Computed values

Formula; Symmetry; System; Method; Result; expt.
diarsenic tritelluride (As2Te3); -; 2D sheet, +4.8% biaxial strain in its plane; DFT (PBEsol); computed smallest direct gap 0.430 eV; -
Ru3Co2Ga5; R-3m; +3% biaxial strain in the (0001) plane, other dimensions held; DFT (PBE); "mean distance to the nearest neighbour 2.534 Å; shortest distance from Co to its first shell of neighbours 2.493 Å; longest distance from Co to its first shell of neighbours 3.014 Å"; -
w-aluminium nitride; -; -; GW (G0W0@PBE); computed smallest direct gap 5.545 eV; band gap 6.2 eV (2H, 300 K)
ordered MoS0.5Se1.5; P-3m1; -; r2SCAN+D3(BJ); hole mass (harmonic mean over directions) 0.998 m_e; -
NiAu intermetallic; R-3m; -; DFT (PBE); "density of states within about 0.2 eV of the Fermi level 1.219 states/eV per atom; mean Fermi velocity 2.957 10⁵ m/s; spin polarisation near the Fermi level -64.02 %; largest spin moment on one atom 0.402 μB"; -
Ta2Nb3C5; Immm; +0.75% uniaxial strain along [100]; revPBE; volume 11.4 Å³/atom; -
B2 LuAu; Pm-3m; +1% biaxial strain in the (001) plane; SevenNet-0 (machine-learned potential); volume 22.1 Å³/atom; unstrained LuAu (Pm-3m): volume 21.35 Å³/atom (diffraction)
TlMnF3; Pm-3m; on the lattice of KMnF3; MACE-MPA-0 (machine-learned potential); "shear modulus (Hill average) 28.88 GPa; Young's modulus (Hill average) 76.11 GPa; elastic constant C11 111.8 GPa; elastic constant C12 48.39 GPa; elastic constant C44 27.12 GPa; Poisson's ratio (Hill average) 0.318"; -